{"compound": "hexagonal TiNi2Ge (titanium nickel germanide)", "space_group": "P6_3/mmc", "method": "GGA-PBEsol", "volume [Å³/atom]": 12.8}
{"compound": "monoclinic ordered K0.5Na0.5AgC2N2", "space_group": "P2/m", "method": "PET-OMAD-S (machine-learned potential)", "volume [Å³/atom]": 20.2}
{"compound": "rhombohedral ordered Cd0.2Hg0.8Se0.2Te0.8", "space_group": "R3m", "method": "optB88-vdW", "volume [Å³/atom]": 36.1}
{"compound": "orthorhombic SiC", "space_group": "Cmmm", "system": "+1.6% isotropic strain within the (001) plane", "method": "PET-OMat-S+D3(BJ) (machine-learned potential)", "volume [Å³/atom]": 14.8, "measured": "unstrained SiC (24-layer polytype, R3m): volume = 10.37 Å³/atom (diffraction)"}
{"compound": "Sn3SiO8", "space_group": "C2/m", "method": "rigid-ion Morse (force field)", "volume [Å³/atom]": 11.0}
{"compound": "BaAgI5Br", "space_group": "P1", "method": "HSE12s", "volume [Å³/atom]": 48.1}
{"compound": "tetragonal Mn-Co-Ni compound Mn4Co3Ni", "space_group": "P4/mmm", "method": "r²SCAN", "volume [Å³/atom]": 11.7}
{"compound": "orthorhombic Ta-W-Mo compound Ta3W2Mo", "space_group": "Cmmm", "method": "r²SCAN", "volume [Å³/atom]": 16.8}
{"compound": "cubic Ba2ScTiO6 (barium scandium titanium oxide)", "space_group": "Fm-3m", "method": "r²SCAN", "volume [Å³/atom]": 13.7}
{"compound": "Al", "space_group": "P6/mmm", "method": "MACE-MPA-0 (machine-learned potential)", "volume [Å³/atom]": 16.9, "measured": "Al (Fm-3m): volume = 16.60 Å³/atom (diffraction)"}
{"compound": "orthorhombic Au-Cu compound AuCu2", "space_group": "Immm", "method": "GGA-PBEsol", "volume [Å³/atom]": 13.3}
{"compound": "tetragonal Nb-Rh-Zn compound NbRh2Zn", "space_group": "I4/mmm", "method": "r²SCAN", "volume [Å³/atom]": 14.6}
{"compound": "TiNb2Mo3", "space_group": "Amm2", "method": "GGA-PBEsol", "volume [Å³/atom]": 16.0}
{"compound": "cubic Zr-Au-Cu-Zn compound ZrAuCuZn", "space_group": "F-43m", "method": "LDA", "volume [Å³/atom]": 15.4}
{"compound": "hexagonal Cd2MnS3 (cadmium manganese sulfide)", "space_group": "P6_3mc", "system": "+2% isotropic strain within the (11-20) plane", "method": "HSE", "remark": "not the ground state", "volume [Å³/atom]": 25.0}
{"compound": "tetragonal CuLa2LiO2Te2", "space_group": "P-4m2", "method": "r²SCAN", "volume [Å³/atom]": 20.9}